mBJ run on Cd4SeTe3 (space group Cm, No. 8) finished: average electron effective mass = 0.16 m_e
LDA run on VPt3SSe7 (space group P3m1, No. 156) finished: volume = 19.6 Å³/atom
PBEsol run on HfPt3Se8, 2D sheet, +2.4% equibiaxial in-plane strain finished: ⟨dNN⟩ = 2.529 Å, thickness t measured between outermost atomic centres = 3.082 Å, minimum first-shell distance around Hf = 2.675 Å, longest Hf–X distance (X = first-shell neighbor) = 2.681 Å
SevenNet-0 (machine-learned potential) run on Cd3Al2O6 (space group R3m, No. 160) finished: K0 = 124 GPa
PET-MAD-S 1.6 (machine-learned potential) run on SnSi2Ge3 (space group P3m1, No. 156) finished: C44 = 32.65 GPa, VRH Poisson's ratio = 0.267, theoretical Vickers hardness (Hv, empirical model) = 5.568 GPa, isotropic aggregate VP = 5.029 km s⁻¹, transverse wave speed cT in a polycrystalline solid = 2.837 km s⁻¹, elastic Debye temperature θD = 327.0 K
PBE+D4 run on AgGaOSe (space group Pmm2, No. 25), pressurized to 2 GPa finished: N(E) within ~0.2 eV of EF = 0.347 states/eV per atom, mean carrier speed at the Fermi energy = 6.025 10⁵ m/s
revPBE run on LaBiAl2O6 (space group R32, No. 155) finished: average electron effective mass = 0.34 m_e
PBE run on Na6Cl5Br (space group Cmmm, No. 65), -1.5% biaxial strain in (010), no Poisson relaxation (remark: doubtful) finished: hole effective mass mh* harmonically averaged over directions = 1.319 m_e
HSEsol run on K2TiF6 (space group P-3m1, No. 164), [11-20]–[1-100] shear strain: +4.5% finished: calculated band gap = 7.09 eV
PET-MAD-S 1.6 (machine-learned potential) run on cubic TiH2 (remark: doubtful: the cell is unstable against strain in DFT) finished: G_Hill = 24.88 GPa, VRH-averaged elastic modulus E = 69.68 GPa, C11 = 133.7 GPa, C12 = 107.8 GPa, C44 = 38.47 GPa, VRH Poisson's ratio = 0.400
PBE run on As4P3I3, 2D sheet finished: lattice constant a = 3.833 Å, b-axis lattice constant = 9.021 Å, ⟨dNN⟩ = 2.541 Å, thickness t measured between outermost atomic centres = 6.130 Å, minimum first-shell distance around P = 2.298 Å, longest P–X distance (X = first-shell neighbor) = 2.616 Å
PBE run on Na2TaNbO6 (space group R3), -1.5% biaxial strain in the (0001) plane finished: strain energy per atom = 5.334 meV atom⁻¹, average in-plane stress (tensile positive) = -4.337 GPa
MACE-MPA-0 (machine-learned potential) run on HfSi3C2Ge2 (space group Cm, No. 8) finished: G_Hill = 42.74 GPa, VRH-averaged elastic modulus E = 113.0 GPa, VRH Poisson's ratio = 0.322, isotropic aggregate VP = 5.205 km s⁻¹, transverse wave speed cT in a polycrystalline solid = 2.668 km s⁻¹, elastic Debye temperature θD = 361.3 K
PBEsol run on Cd3Se2Te (space group P3m1), +3% biaxial strain in the (0001) plane finished: calculated band gap = 0.21 eV
GW (G0W0@PBE) run on RbBr (space group Fm-3m, No. 225), lattice parameters set to RbI values finished: calculated minimum direct band gap = 6.574 eV [lab value: unstrained RbBr (NaCl structure, Fm-3m): band gap 7.2 eV]
LDA run on Heusler MnNi2Ge (space group Fm-3m), at 2.5 GPa finished: N(E) within ~0.2 eV of EF = 0.672 states/eV per atom, mean carrier speed at the Fermi energy = 3.857 10⁵ m/s, spin polarization near the Fermi level = -25.78 %, highest spin moment of any atom = 3.064 μB
GW (G0W0@PBE) run on zinc blende GaAs (space group F-43m, No. 216) finished: calculated band gap = 0.58 eV [lab value: band gap 1.42 eV (zincblende, 300 K, spectroscopic ellipsometry)]
PBE0@PBE run on SnGeO4 (space group Cmmm), +0.5% biaxial strain in the (001) plane finished: calculated band gap = 3.43 eV
PBE0@PBE run on Ga2GeSiO7 (space group Cm) finished: calculated minimum direct band gap = 5.370 eV
RPBE run on WC (space group P6_3mc, No. 186) finished: E_form = 0.42 eV per atom [lab value: WC (simple hexagonal metal sublattice, P-6m2): formation enthalpy -41 kJ/mol (298 K)]
PBEsol run on Co2NiAgAl4 (space group Pmmm), -1.5% uniaxial strain along [100] finished: lattice constant a = 2.834 Å, b-axis lattice constant = 5.774 Å, unit-cell edge length c = 6.106 Å, mass density = 6.521 g/cm3, ⟨dNN⟩ = 2.476 Å, minimum first-shell distance around Al = 2.415 Å
GW (G0W0@PBEsol) run on SnGeSe2 (space group Pmc2_1, No. 26), +1.5% (001) biaxial strain finished: calculated minimum direct band gap = 1.182 eV
MACE-MPA-0 (machine-learned potential) run on BaCaRu2O6 (space group Imm2, No. 44) finished: wavenumber of the lowest-lying optical phonon at the Brillouin zone centre (negative if imaginary) = -81.91 cm-1
rigid-ion Morse (force field) run on Mg2TiGeO6 (space group R3), -2.4% biaxial strain in the (10-10) plane, other dimensions held finished: strain energy per atom = 16.08 meV atom⁻¹, average in-plane stress (tensile positive) = -11.12 GPa